We ran PET-OMat-S (machine-learned potential) on Zn2HgCd3Te6 (space group P3m1, trigonal) (at 1 GPa) and found that its volume is 33.3 A^3/atom. When Zr6Ge2Al (space group P-62m, hexagonal) is calculated with r2SCAN meta-GGA, the volume is 20.7 A^3/atom. When Y4NO3 (space group Pm-3m, cubic) is calculated with SevenNet-0 (machine-learned potential), the G_Hill is 75.00 GPa, the Hill-averaged Young's modulus is 193.8 GPa, the C11 is 312.5 GPa, the C12 is 76.73 GPa, the C44 is 54.96 GPa and the ν (Hill average) is 0.292. We ran evGW0@PBEsol on ScSi2TaO8 (space group I-4m2, tetragonal) and found that its theoretical Eg^dir is 6.352 eV. When Mg3HgO4 (space group Cmmm) is calculated with HSE06 hybrid DFT, the theoretical Eg^dir is 2.570 eV. When ceria (CeO2) (space group Fm-3m, cubic) (+1.6% uniaxial strain along [110]) is calculated with r2SCAN meta-GGA, the theoretical electronic band gap is 2.13 eV. In experiments on unstrained CeO2 (fluorite, Fm-3m), the band gap is 3.25 eV (powder, diffuse reflectance). We ran GGA-PBEsol on Ga3Sn (space group Pm-3m) and found that its volume is 20.2 A^3/atom. When rock-salt ScSe (space group Fm-3m) (+2% biaxial strain in the (001) plane) is calculated with MACE-MPA-0 (machine-learned potential), the lowest zone-centre optic mode frequency (negative when imaginary) is 163.7 cm⁻¹. We ran GGA-PBEsol on Cd2Ag3 (space group Immm) and found that its density of states within about 0.2 eV of the Fermi energy is 0.261 states/eV per atom. When Al3PSb2 (space group P3m1, trigonal) (+1.6% uniaxial strain along [0001]) is calculated with r2SCAN meta-GGA, the lowest zone-centre optic mode frequency (negative when imaginary) is 39.04 cm⁻¹, the κl,avg (300 K) is 24.69 W/mK, the basal-plane (⊥ c) lattice thermal conductivity at T = 300 K is 28.50 W/mK and the mean phonon thermal conductivity κph at 300 K, excluding phonon-isotope scattering is 25.20 W/mK. When ScNb2Al4 (space group I4/mmm) is calculated with WC, the volume is 17.6 A^3/atom. When ZnV3 (space group P4/mmm, tetragonal) is calculated with GGA-PBEsol, the C13 is 133.9 GPa, the C33 is 218.3 GPa, the C44 is 48.06 GPa, the direction-averaged Drude plasma frequency is 4.504 eV, the unscreened plasma energy in the basal plane is 4.801 eV and the intraband plasma frequency ωp (E ∥ c) is 3.843 eV. When Ba2LaTaO6 (space group R-3) (+0.8% uniaxial strain along [1-100]) is calculated with r2SCAN meta-GGA (remark: without LO-TO splitting), the highest-frequency Γ mode without LO–TO splitting is 782 cm⁻¹. When Cs3SO4F (space group P-43m) is calculated with GGA-PBEsol, the total (electronic + ionic) dielectric constant is 7.2. We ran GGA-PBEsol on body-centered cubic Li (+2.4% uniaxial strain along [001]) and found that its theoretical electronic band gap is 0.00 eV. In the lab, unstrained Li (bcc, Im-3m) shows a band gap of 0 eV (a metal, no gap). When LaBaTe2 (space group R-3m, rhombohedral) is calculated with HSE06 hybrid DFT, the density of states within about 0.2 eV of the Fermi energy is 0.429 states/eV per atom and the avg. Fermi velocity vF is 6.005 10⁵ m/s.